Calculated properties

Compound, Space group, System, measured, Theory, Remark, Result
Ni3GeSi, "Cmcm, orthorhombic", "+4.5% shear, axes [001] and [100]", -, PET-OMat-S (machine-learned potential), -, E(ε) − E(0) 7.941 meV per atom; τ 4.495 GPa
SnGeSe2, "Pmc21, orthorhombic", ε_biax = +0.5% in the (001) plane, -, HSE06@PBE, -, calculated Eg^dir 1.400 eV
Pt-Ni compound PtNi3, "C2/m, monoclinic", -, -, GGA-PBE, -, shortest Ni–X distance (X in the first shell) 2.440 Å; maximum first-shell bond length around nickel 2.796 Å
PtPdNi2Si4 (platinum palladium nickel silicide), "Pm, monoclinic", ε_biax = +1.2% in the (100) plane, -, GGA-PBEsol, -, maximum first-shell bond length around platinum 2.870 Å; εzz (z normal to the (100) plane) -0.984 %
Ga2Al5As5Sb2, "R3m, rhombohedral", -, -, GGA-PBEsol, -, ΔHf -0.32 eV/atom
InGaPAs, "R3m, rhombohedral", ε_biax = +1.5% in the (0001) plane, -, DFT-LDA, without LO-TO splitting, highest-frequency Γ mode without LO–TO splitting 345 cm-1
La3FeAl2O9 (lanthanum iron aluminum oxide), "P4/mmm, tetragonal", ε_biax = +2.4% in the (001) plane, -, WC, -, density of states within about 0.4 eV of the Fermi energy 0.209 states/eV per atom; spin polarisation of the electronic states near the Fermi level -58.52 %
Hf2TiCN2, P3m1, +1% biaxial strain in the (11-20) plane, -, GGA-PBE, -, εzz (z normal to the (11-20) plane) -0.567 %
alpha-PbO2-type tin dioxide, "Pbcn, orthorhombic", uniaxially strained by -1.5% along [100], unstrained SnO2 (P42/mnm): volume = 11.91 Å³/atom (diffraction), PET-OMat-S (machine-learned potential), -, average volume per atom 12.3 Å3/atom
La2MnCoSi2 (lanthanum manganese cobalt silicide), "P-4m2, tetragonal", uniaxially strained by +3.6% along [110], -, GGA-PBEsol, -, density of states within about 0.2 eV of the Fermi energy 0.879 states/eV per atom; E(ε) − E(0) 13.63 meV per atom
SiGa, "I-4m2, tetragonal", -, -, PW91, -, density of states within about 0.2 eV of the Fermi energy 0.454 states/eV per atom; average electron speed at the Fermi level 11.19 10⁵ m/s
B1 scandium nitride, -, -, "a = 4.496 Å (NaCl type, 298 K), density = 4.21 g/cm³ (cubic, theoretical density)", GGA-PBEsol, -, lattice constant a 4.473 Å; density 4.377 g/cm3; nearest-neighbor distance averaged over all atoms 2.236 Å; minimum pair distance r_min around Sc sites 2.236 Å
ScVC2 (scandium vanadium carbide), "R-3m, rhombohedral", -, -, GGA-PBE, without LO-TO splitting, highest-frequency Γ mode without LO–TO splitting 689 cm-1
Li4MoO4, I4/m, -, -, DFT-LDA, "doubtful: the k-mesh, or the interpolation on it, may be too coarse", maximum spin magnetic moment on a single atom 0.251 Bohr magnetons
AuReO4, I41/a, -, -, GGA-PBE, -, density 7.925 g/cm3; nearest-neighbor distance averaged over all atoms 1.860 Å; cell parameter along the c axis 10.84 Å
wurtzite magnesium telluride, -, -, "band gap = 3.49 eV (β, wurtzite, direct)", GW (G0W0 from LDA), -, calculated VBM–CBM gap 3.41 eV
Cs2SnPCl, "P-6m2, hexagonal", -, -, GGA-PBEsol, -, density of states within about 0.2 eV of the Fermi energy 0.485 states/eV per atom
HgZnS2 (mercury zinc sulfide), "P3m1, trigonal", "uniaxially strained by +1.6% along [0001], zero transverse strain", -, Stillinger-Weber (force field), -, E(ε) − E(0) 2.095 meV per atom; uniaxial stress (tension positive) 1.790 GPa
Ti2CN, "P-3m1, trigonal", uniaxially strained by +2.25% along [0001], -, MACE-MPA-0 (machine-learned potential), -, E(ε) − E(0) 7.371 meV per atom; uniaxial stress (tension positive) 10.57 GPa
InGaNAs, "P3m1, trigonal", -, -, GGA-PBEsol, -, ΔHf -0.04 eV/atom
B4 magnesium oxide, -, at the lattice parameters of ZnO, -, GGA-PBEsol, -, nearest-neighbor distance averaged over all atoms 1.966 Å; Mg-site bond length averaged over the 4 nearest neighbours 1.972 Å
LaNbO4, P-4m2, -, -, GGA-PBEsol, -, hole eff. mass (directional harmonic avg.) 7.150 m_0
lead hafnate, "R3m, rhombohedral", ε_biax = +2% in the (0001) plane, -, GGA-PBE, -, lattice constant a 5.997 Å; cell parameter along the c axis 7.205 Å; density 9.628 g/cm3; nearest-neighbor distance averaged over all atoms 2.139 Å; shortest O–X distance (X in the first shell) 2.055 Å; maximum first-shell bond length around oxygen 2.181 Å
Pb3Be3S2Se4, P4mm, -, -, PET-OMat-S (machine-learned potential), -, min. optical phonon freq. at Γ (imag. as negative) -383.8 cm-1
lithium hexafluorobismuthate, "R-3, rhombohedral", -, a = 5.18 Å (powder), GGA-PBE, doubtful, lattice constant a 5.380 Å
Hf-Cd compound HfCd2, "P63/mmc, hexagonal", ε_biax = +2% in the (0001) plane, -, GGA-PBEsol, -, average volume per atom 20.6 Å3/atom
CuPt-ordered Ga2PAs, R3m, -, -, GGA-PBE, -, elastic Debye temperature θD 370.2 K
BaGeO2, -, free-standing 2D crystal, -, rev-vdW-DF2, -, CBM effective mass 1.19 m_0
Ta-Nb-Ru-Co compound TaNbRu2Co2, "Imm2, orthorhombic", uniaxially strained by -1% along [010], -, MACE-MPA-0 (machine-learned potential), -, average volume per atom 14.1 Å3/atom
hafnium titanate, "Pc, monoclinic", ε_biax = -2.4% in the (001) plane, "HfTiO4 (orthorhombic, Pbcn): optical gap = 3.42 eV (film, annealed, indirect allowed transition, XPS Hf:Ti 0.38:0.62, optical absorption)", GGA-PBE, -, calculated VBM–CBM gap 3.09 eV
La2ZrTiO7, Cmc21, -, -, GGA-PBEsol, -, lattice constant a 3.989 Å; unit-cell parameter b 26.87 Å; cell parameter along the c axis 5.552 Å; density 5.903 g/cm3; nearest-neighbor distance averaged over all atoms 2.036 Å; shortest Ti–X distance (X in the first shell) 1.773 Å
Ta2MoC3 (tantalum molybdenum carbide), "P-3m1, trigonal", -, -, PET-OMat-S (machine-learned potential), without LO-TO splitting, highest-frequency Γ mode without LO–TO splitting 619 cm-1